First-principles data

compound, space group, system, method, result, measured
ZnHfMoO6, P-421m, -, DFT (r2SCAN), net magnetic moment 0.00 μB/atom, -
W6Ge, P4/nmm, -, DFT (r2SCAN), density 17.77 g/cm³; energy above competing phases 36 meV/atom; cohesive energy 7.35 eV/atom; states at Fermi level 0.34 per eV per atom, -
SnGe2Si, I-42d, -, DFT (r2SCAN), density 4.92 g/cm³; cohesive energy 3.88 eV/atom, -
MoMnRu6, P-6m2, (20-21) surface, r²SCAN+rVV10, surface energy 3.21 J/m2, -
Mn₃B₄, "Immm, #71", -, DFT (r2SCAN), shear modulus 183 GPa; Young's modulus 439 GPa, -
Ti₅B₉C, "Amm2, #38", -, DFT (r2SCAN), formation energy -1.01 eV/atom, -
MoZr₂GaN₅, "C2/m, #12", -, DFT (r2SCAN), density 6.35 g/cm³; energy above competing phases 129 meV/atom; cohesive energy 5.96 eV/atom; states at Fermi level 0.14 per eV per atom, -
Lu₅B₉O₂₁, "P2/c, #13", -, hybrid DFT (HSE06), calculated least direct gap 6.74 eV, -
LaSbTe₃, "P2/c, #13", -, r²SCAN+rVV10, volume 32.0 Å³/atom, -
MgRh, P4/nmm, no spin, DFT (r2SCAN), volume 16.5 Å³/atom, MgRh (Pm-3m): volume 14.88 Å³/atom (diffraction)
AlMnN₂, "I-42d, #122", -, DFT (r2SCAN), density 4.18 g/cm³; cohesive energy 5.02 eV/atom; states at Fermi level 0.091 per eV per atom, -
FeTi₅Sb₂, "I4/mcm, #140", -, DFT (r2SCAN), density 6.43 g/cm³; cohesive energy 4.59 eV/atom; states at Fermi level 0.923 per eV per atom, -